Calculated properties

| compound | symmetry | case | measured | functional | remark | result |
|---|---|---|---|---|---|---|
| In$_4$N$_2$AsSb | P-4m2, No. 115 | - | - | MS-B86bl | - | volume 23.0 Å³ per atom |
| MnFe5Pd2 | I4/mmm | - | - | DFT (PBEsol) | - | density of states within about 0.2 eV of the Fermi level 1.075 states/eV per atom; spin polarisation near the Fermi level -50.03 %; largest spin moment on one atom 3.212 μB; magnetocrystalline anisotropy (positive for an easy axis) -0.066 meV/atom; magnetocrystalline anisotropy per volume (positive for an easy axis) -0.844 MJ/m³; orbital moment of the most magnetic element 0.011 μB |
| α-tungsten hexachloride | - | - | - | HLE17 | doubtful | electron effective mass 1.94 electron masses |
| Sn$_4$Se$_3$Te | Cmmm, No. 65 | - | - | WC | doubtful: it includes the strain energy of another functional's geometry | formation energy -0.39 eV per atom |
| C$_{14}$N$_2$H$_6$SeO | P1, No. 1 | - | - | HSE06+D3(BJ) | - | volume 10.5 Å³ per atom |
| Mg3WPt12 | P4/mmm | - | - | SevenNet-l3i5 (machine-learned potential) | without LO-TO splitting | highest zone-center phonon 288 cm⁻¹ |
| VCu | P4/mmm | - | - | DFT-LDA | - | formation energy 0.11 eV per atom |
| Ti$_2$FePt$_9$ | P4/mmm, No. 123 | - | - | DFT (PBEsol) | not the ground state; without LO-TO splitting | highest zone-center phonon 254 cm⁻¹ |
| Ti$_2$NbPt | Ama2, No. 40 | - | - | HSE06 hybrid DFT | - | volume 16.2 Å³ per atom |
| K$_2$VBr$_6$ | Fm-3m, No. 225 | FM | - | HSE06 hybrid DFT | - | largest spin moment on one atom 1.132 μB |
| Mg3ZnS4 | P-43m | - | - | DFT (PBEsol) | - | formation energy -1.26 eV per atom |
| Hf5Fe4Al | P4/mmm | - | - | HISS | - | density of states within about 0.2 eV of the Fermi level 0.271 states/eV per atom; largest spin moment on one atom 1.668 μB |
| Np$_2$Te$_5$ | P4$_2$/nmc, No. 137 | - | - | DFT (PBEsol) | - | density of states within about 0.4 eV of the Fermi level 1.974 states/eV per atom; spin polarisation near the Fermi level 87.56 % |
| orthorhombic MnCoSi | Pnma | - | ordered moment 2.2 μB (powder, for Mn, neutron diffraction) | r2SCAN meta-GGA | - | density of states within about 0.4 eV of the Fermi level 0.316 states/eV per atom; spin polarisation near the Fermi level -9.77 %; largest spin moment on one atom 3.422 μB |
| Ir$_8$Ni$_3$ | C2/m, No. 12 | under uniaxial strain of +0.75% in the [001] direction | - | DFT (PBEsol) | - | density of states within about 0.4 eV of the Fermi level 1.189 states/eV per atom; energy relative to the unstrained cell 0.766 meV/atom; uniaxial stress, positive in tension 2.572 GPa |
| MnFe$_8$Ni$_3$ | Pmmm, No. 47 | P = 5 GPa | - | HSE06 hybrid DFT | - | density of states within about 0.4 eV of the Fermi level 0.274 states/eV per atom; spin polarisation near the Fermi level -13.19 %; largest spin moment on one atom 3.884 μB |
| LiNbFeSn | F-43m, No. 216 | biaxially strained by -0.5% in the (001) plane | - | HSE06 hybrid DFT | - | calculated smallest direct gap 1.791 eV; energy relative to the unstrained cell 0.784 meV/atom; mean in-plane stress, positive in tension -1.563 GPa |
| zirconium molybdate | C2/m, No. 12 | uniaxial strain ∥ [001]: +1.6%, transverse dimensions constant | - | r2SCAN+D3(BJ) | - | hole mass (harmonic mean over directions) 2.270 m_e; energy relative to the unstrained cell -0.023 meV/atom; uniaxial stress, positive in tension 0.285 GPa |
| Pd2BiTe | P-6m2 | - | - | OFR2 | - | calculated band gap 0.00 eV |
| NaPdSb | P6$_3$/mmc, No. 194 | - | - | MS1 | - | calculated band gap 0.00 eV |
| Ta4Mo3 | I4/mmm | +2% uniaxial strain along [100] | - | r2SCAN meta-GGA | - | density of states within about 0.2 eV of the Fermi level 0.813 states/eV per atom; energy relative to the unstrained cell 4.376 meV/atom; uniaxial stress, positive in tension 4.705 GPa |
| SrNi$_2$Ga$_2$ | Fddd, No. 70 | - | - | OFR2 | - | density of states within about 0.2 eV of the Fermi level 0.569 states/eV per atom |
| magnesium aluminate spinel | Fd-3m, No. 227 | under uniaxial strain of -0.75% in the [111] direction | - | DFT (PBEsol) | - | calculated band gap 5.22 eV |
| HfPo | P6$_3$/mmc, No. 194 | - | - | HISS | without LO-TO splitting | highest zone-center phonon 144 cm⁻¹ |